DFT results

At the RPBE level, ordered Ta₀.₂₅Nb₀.₇₅S₂ (space group P2/m) shows a density of states within about 0.4 eV of the Fermi level of 0.555 states/eV per atom. According to DFT (r2SCAN), ordered Sn₀.₂₅Si₀.₇₅ (space group P3m1) (uniaxial [11̄00] strain of +1.2%) has an energy relative to the unstrained cell of 1.421 meV/atom and a uniaxial stress, positive in tension of 1.627 GPa. According to PBE+U, Na₃MnNi₂O₆ (space group C2/m) has a lattice constant a of 5.256 Å, a lattice constant b of 8.930 Å, a lattice constant c of 5.633 Å and a β of the conventional cell of 108.7 °. At the MEAM (force field) level, PtNi5 (space group P2/m) shows a volume of 11.7 Å³/atom. According to Tersoff (force field), ordered Ge₀.₆Si₀.₄ (space group R3m) (biaxially strained by -0.8% in the (0001) plane) has a volume of 21.3 Å³/atom. According to DFT (PBEsol), La₂MnAlO₆ (space group P4/mmm) (at 4 GPa) (remark: doubtful) has a magnetic moment of 0.40 μB/atom. According to DFT (LDA), Cd2MnSeTe2 (space group Imm2) (-3% biaxial strain in the (001) plane, other dimensions held) (remark: doubtful: the gap is so narrow that the bands may be inverted) has a hole mass (harmonic mean over directions) of 0.125 m_e. According to MS2, Ge₂COS (space group Cc) has a theoretical band gap of 1.84 eV. According to SevenNet-0 (machine-learned potential), ordered W₀.₅Mo₀.₅Co₃ (space group P6̄m2) (uniaxial [112̄0] strain of +1.5%) has a volume of 11.6 Å³/atom. At the DFT (r2SCAN) level, PbSi₅N₈ (space group R3̄m) (biaxially strained by +4.5% in the (0001) plane) shows a lowest optical phonon at the zone centre (negative if imaginary) of 117.2 cm⁻¹. According to SCAN, L12 TaIr3 (space group Pm-3m) (+1.5% biaxial strain in the (001) plane) has a density of states within about 0.2 eV of the Fermi level of 0.314 states/eV per atom, a mean Fermi velocity of 6.677 10⁵ m/s, an energy relative to the unstrained cell of 13.35 meV/atom and a mean in-plane stress, positive in tension of 9.767 GPa. At the GLLB-SC level, Ga₄Al₄P₇As (space group P3m1) (uniaxial [0001] strain of +1%) shows a theoretical smallest direct gap of 2.151 eV. According to DFT (LDA), YGa₂N₃ (space group P3̄m1) has a hole mass (harmonic mean over directions) of 0.704 m_e. According to PBE+D3(BJ), GaAl2BN4 (space group P-6m2) has an electron effective mass of 0.29 m_e. At the DFT (PBE) level, AgPd₆AuSn₄ (space group P3̄m1) shows a lattice constant a of 4.624 Å, a lattice constant c of 11.55 Å, a density of 11.01 g/cm³, a mean distance to the nearest neighbour of 2.765 Å, a shortest distance from Ag to its first shell of neighbours of 2.875 Å and a longest distance from Ag to its first shell of neighbours of 3.151 Å. According to non-SCC DFTB (tight binding), α-quartz SiO₂ (space group P3₁21) (biaxially strained by +0.75% in the (0001) plane) has a volume of 12.5 Å³/atom. Measurements on unstrained SiO2 (P3221) find a volume of 12.58 Å³/atom (298 K, diffraction). At the RPBE level, zinc-blende AlP (space group F-43m) shows a volume of 21.2 Å³/atom. According to WC, TiTaSi₄ (space group C2/m) has a density of states within about 0.4 eV of the Fermi level of 0.407 states/eV per atom. According to PET-OMat-S (machine-learned potential), MgCo₃O₄ (space group P3m1) has a lowest optical phonon at the zone centre (negative if imaginary) of 59.77 cm⁻¹. At the HSE06@PBE level, Ca₃NCl₃ (space group Pm3̄m) (at 0.5 GPa) shows a theoretical band gap of 2.76 eV. At the rSCAN level, ReMoWS₉ (space group P3m1) shows a formation energy of 0.00 eV/atom. At the DFT (PBE) level, NaAgH₂O₂ (space group P2₁2₁2) (uniaxial [100] strain of +2%) (remark: doubtful) shows a hole mass (harmonic mean over directions) of 1.622 m_e. According to PBE+D3(BJ), W₂Mo₂S₇Se (space group Cm) (biaxially strained by +2.4% in the (100) plane) has a lattice constant a of 24.89 Å, a lattice constant b of 3.242 Å, a lattice constant c of 5.614 Å, a density of 6.492 g/cm³, a mean distance to the nearest neighbour of 2.429 Å and a shortest distance from S to its first shell of neighbours of 2.409 Å. According to MACE-MPA-0 (machine-learned potential), CoAl₂B₆ (space group R3̄m) (remark: not the ground state) has a bulk modulus of 227 GPa. According to DFT (PBE), ordered W₀.₅Mo₀.₅ (space group R3̄m) has a formation energy of 0.39 eV/atom. At the SevenNet-l3i5 (machine-learned potential) level, Os2BSb (space group P21) (remark: doubtful: it relaxed to a cell whose proportions differ from the given one's by over 8%) shows a volume of 15.9 Å³/atom. At the SevenNet-0 (machine-learned potential) level, SrPbDySbO₆ (space group F4̄3m) shows a formation energy of -2.28 eV/atom. At the DFT (LDA) level, PdNi5Al6 (space group C2/m) shows a density of states within about 0.4 eV of the Fermi level of 0.402 states/eV per atom. According to DFT (LDA), VNbC2 (space group P-6m2) (at 5 GPa) has a theoretical band gap of 0.00 eV. According to rSCAN, K₂CuGaH₆ (space group Fm3̄m) (at 3 GPa) has a density of states within about 0.2 eV of the Fermi level of 0.099 states/eV per atom. According to PET-MAD-S 1.6 (machine-learned potential), PbSi5C6 (space group P3m1) has a shear modulus (Hill average) of 137.5 GPa, a Young's modulus (Hill average) of 330.7 GPa, an elastic constant C11 of 392.2 GPa, an elastic constant C12 of 98.98 GPa, an elastic constant C13 of 61.99 GPa and an elastic constant C33 of 436.9 GPa. According to DFT (PBEsol), LiAlTi₂O₆ (space group Pmm2) (remark: doubtful) has an electron effective mass of 2.99 m_e.